Computed values

spinel CdGa2O4 (Fd-3m) by RPBE => theoretical bandgap 1.93 eV; vs experiment: band gap = 3.5 eV (powder, diffuse reflectance)
InAl2As3 (Cmc21, no. 36) by HSE06@PBE => theoretical bandgap 1.69 eV
Cd2OS (P3m1), +3.6% biaxial strain in the (0001) plane, other dimensions held by rev-vdW-DF2 => theoretical bandgap 0.00 eV
alpha-Bi2O3, +3% biaxial strain in (010), no Poisson relaxation by AM05 => theoretical bandgap 2.29 eV; vs experiment: unstrained Bi2O3 (α, monoclinic, P21/c): band gap = 2.85 eV
monoclinic Ag3VO4, (001) biaxial strain, ε = -1.5% by r²SCAN => theoretical bandgap 1.13 eV
InGaO3 (R32, no. 155) by GGA-PBEsol => theoretical bandgap 1.59 eV; vs experiment: InGaO3 (β-Ga2O3 type, C2/m): band gap = 3.3 eV (approximate)
Na2Mn2AsSb (P4mm, no. 99), +1.2% strain applied along the [110] axis by GGA-PBEsol => theoretical bandgap 0.20 eV
CrVSe2Te2 (P-6m2, no. 187), (0001) biaxial strain, ε = +3% by GGA-PBE => theoretical bandgap 0.00 eV
LuYZrTa (Pmm2), at 4 GPa by GGA-PBE => theoretical bandgap 0.00 eV
BN (Fmm2), -2.4% uniaxial strain along [100] by HSE => theoretical bandgap 4.56 eV; vs experiment: unstrained BN (phase not stated): band gap = 6.4 eV (300 K, indirect)
AgSbF2Br2 (P4mm, no. 99) by rev-vdW-DF2 => theoretical bandgap 0.00 eV
CsKOs4O12 (I-4m2) by GGA-PBE => theoretical bandgap 0.00 eV
BaCdBiF (P4/nmm, no. 129) by HSE06@PBE => theoretical bandgap 0.72 eV
NaYAsBr (R3m, no. 160), (0001) biaxial strain, ε = -1% by GW (G₀W₀@PBEsol) => theoretical bandgap 2.78 eV
Mo2SSe3, sheet, +0.8% biaxial strain in its plane by DFT-LDA => theoretical bandgap 1.56 eV
stannite-type Cu2ZnSnS4 by HSEsol => theoretical bandgap 1.09 eV